HfMn$_{4}$Zn (F$\bar{4}$3m) by HSE06 hybrid DFT => atomic volume 12.6 Å3/atom
CsK$_{2}$P (Fm$\bar{3}$m) by DFT (PBEsol) => atomic volume 32.6 Å3/atom
InGa3N4 (Amm2), +2% biaxial strain in the (001) plane, other dimensions held by HSE06 hybrid DFT => calculated VBM–CBM gap 1.76 eV [experimental value: InGa3N4 (alloy, P63mc): band gap 2.55 eV (film, 105 nm, 295 K, optical transmission)]
AlCdCuS$_{3}$ (Cm) by r²SCAN0 => calculated VBM–CBM gap 2.88 eV
Mg2HfTiO6 (R3) by HISS => polycrystalline longitudinal sound velocity 7.602 km/s, polycrystalline transverse sound velocity 4.289 km/s, elastic Debye temperature θ$_{D}$ 646.3 K
RbAsTe2 (R3m) by DFT (PBEsol) => m$_{h}$* (harmonic average over directions) 0.781 m_0, isotropic shear modulus μ (Hill approximation) 17.63 GPa, Hill-averaged Young's modulus 44.69 GPa, single-crystal elastic constant C11 53.94 GPa, single-crystal elastic constant C12 19.72 GPa
LaBiAl2O6 (I4mm) by r²SCAN+D3(BJ)-ATM (remark: doubtful: the cell and its end members may not have kept one structure) => BiAlO$_{3}$–LaAlO$_{3}$ mixing energy (P4mm endmembers as reference) 8.783 meV per atom
Cl$_{2}$FeO$_{2}$Sr$_{2}$ (I4/mmm) by r2SCAN meta-GGA => theoretical density 4.418 g/cm3, nearest-neighbor distance averaged over all atoms 2.406 angstrom, length of lattice vector a 4.046 angstrom, c lattice constant 15.34 angstrom, mean distance d$_{avg}$ of the 4 nearest atoms from the Fe site 2.023 angstrom
C$_{4}$Nb$_{3}$Zr (Pmmm) by DFT (PBEsol) => lowest zone-center optical phonon frequency (negative if imaginary) 119.7 cm⁻¹, dimensionless electron–phonon coupling λ$_{el}$-ph 0.743, electronic MFP λ$_{e}$ (T = 300 K) 4.188 nm
CGe$_{2}$Si$_{6}$Sn (Cm) by DFT (PBEsol) => E$_{f}$ 0.19 eV atom⁻¹
BaLaScHfO6 (R3) by r2SCAN meta-GGA => theoretical density 6.517 g/cm3, nearest-neighbor distance averaged over all atoms 2.153 angstrom, length of lattice vector a 5.706 angstrom, c lattice constant 16.15 angstrom, mean La–neighbor distance (6 nearest neighbors) 2.440 angstrom, mean Sc–neighbor distance (6 nearest neighbors) 2.142 angstrom
Al$_{3}$As$_{2}$InP$_{2}$ (Pmm2) by DFT (PBEsol) => isotropic shear modulus μ (Hill approximation) 38.30 GPa, Hill-averaged Young's modulus 98.11 GPa, isotropic Poisson ratio (VRH) 0.281, empirically estimated Vickers hardness 5.784 GPa, polycrystalline longitudinal sound velocity 5.821 km/s